Calculated properties

Ta2HfSnSe8 [C2/m] was studied in rVV10, where its volume equals 25.5 Å³/atom.
CdZn2TeSe2 [Cm] was studied in PBEsol, where its volume equals 26.0 Å³/atom.
2H-SiC [P63mc] (+2.4% uniaxial strain along [1-100]) was studied in GFN1-xTB (tight binding), where its volume equals 11.5 Å³/atom. When unstrained SiC (P63mc) is measured, the volume is 10.34 Å³/atom (diffraction).
BiAu3Na2KSb [R3m] was studied in PET-OMat-S+D3(BJ) (machine-learned potential), where its volume equals 25.6 Å³/atom.
Within r2SCAN, AlB3N4 [P-43m] ([111] axis strained uniaxially by -1.5%) is found to have a volume of 6.9 Å³/atom.
NbAu3Se3Te [R3m] was studied in PET-OMAD-S (machine-learned potential), where its volume equals 28.0 Å³/atom.
Within HSE03, MoHfSi2C4 [P3m1] (under biaxial strain of +2% in the (0001) plane) is found to have a volume of 12.6 Å³/atom.
Within PBEsol, PtAg3 [Pm-3m] (at 2 GPa) is found to have a volume of 15.9 Å³/atom.
AlGa2PdPt2Ti3 [Amm2] was studied in SevenNet-l3i5 (machine-learned potential), where its volume equals 15.8 Å³/atom.
Li2KRbSe2 [P4mm] (under biaxial strain of -1.5% in the (110) plane) was studied in PBEsol, where its volume equals 24.3 Å³/atom.
PdIn [Pm-3m] (-1% biaxial strain in the (111) plane) was studied in WC, where its volume equals 17.0 Å³/atom.
Within HSE06, ordered Mg0.5Cd0.5O [I-42d] is found to have a volume of 13.9 Å³/atom.